First-principles data

| formula | symmetry | system | method | remark | result | experiment |
|---|---|---|---|---|---|---|
| Co2PdNiAs2 | P-62m, no. 189 | - | PET-OMat-S (machine-learned potential) | - | ΔE_f -0.10 eV atom⁻¹ | - |
| MgZnO2 | R-3m, no. 166 | [0001] axis strained uniaxially by -2% | PBEsol | - | cell parameter a 3.022 angstrom; lattice constant c 14.33 angstrom; crystallographic density D_x 5.350 g/cm3; average nearest-neighbour interatomic distance 2.105 angstrom; smallest first-neighbour distance of oxygen 2.096 angstrom; distance from O to its farthest first-shell neighbor 2.133 angstrom | - |
| Cs2InBiF6 | Fm-3m, no. 225 | - | AM05 | - | average volume per atom 23.2 Å³/atom | - |
| TiAl | P-6m2, no. 187 | - | PBEsol | - | DOS within ~0.2 eV of E_F 1.298 states/eV per atom; avg. Fermi velocity v_F 2.894 10⁵ m/s; maximum local spin moment 0.000 Bohr magnetons | - |
| Na2FeAlF7 | Imma | - | PBE+U | - | ΔE_f -3.24 eV atom⁻¹ | - |
| ScGaN2 | P3m1, no. 156 | - | SevenNet-l3i5 (machine-learned potential) | - | elastic modulus C44 42.60 GPa; Poisson's ratio from the Hill-averaged bulk and shear moduli 0.350; longitudinal acoustic velocity (polycrystalline average) 6.958 km/s; polycrystalline shear wave velocity 3.345 km/s; Θ_D (elastic) 473.6 K | - |
| LiCoF4 | P2_1/c, no. 14 | [100] axis strained uniaxially by -1% | PBE | not the ground state | maximum local spin moment 2.940 Bohr magnetons; energy relative to the unstrained structure 0.197 meV per atom; σ_uniaxial (tensile > 0) -0.552 GPa | unstrained LiCoF4 (P21/c): ordered moment 3.62 μB (for Co, 2 K, neutron powder diffraction) |
| Ni2AuAlSb2 | R3m, no. 160 | under biaxial strain of -2.4% in the (0001) plane | PBEsol | - | cell parameter a 4.061 angstrom; lattice constant c 21.69 angstrom; crystallographic density D_x 9.406 g/cm3; average nearest-neighbour interatomic distance 2.520 angstrom; smallest first-neighbour distance of antimony 2.469 angstrom; distance from Sb to its farthest first-shell neighbor 3.008 angstrom | - |
| KNaNb2O6 | R3m | - | r2SCAN | - | computed minimum direct band gap 2.822 eV | - |
| zinc-blende SiGe | F-43m, no. 216 | +1.5% biaxial strain in (001), no Poisson relaxation | Tersoff (force field) | without LO-TO splitting | maximum zone-center phonon frequency (no LO-TO splitting) 434 cm⁻¹ | Si0.5Ge0.5 (diamond-type random alloy, Fd-3m): highest zone-centre phonon 490 cm⁻¹ (film, 300 K, Raman scattering) |
| GaB4P4As | R3m | - | r2SCAN | - | crystallographic density D_x 3.798 g/cm3; average nearest-neighbour interatomic distance 2.012 angstrom; cell parameter a 3.362 angstrom; lattice constant c 41.79 angstrom; average distance from the B site to its 4 nearest neighbors 2.032 angstrom | - |
| α-NaOH | Cmcm | -4.5% uniaxial strain along [010] | LDA | - | computed energy gap 2.77 eV | - |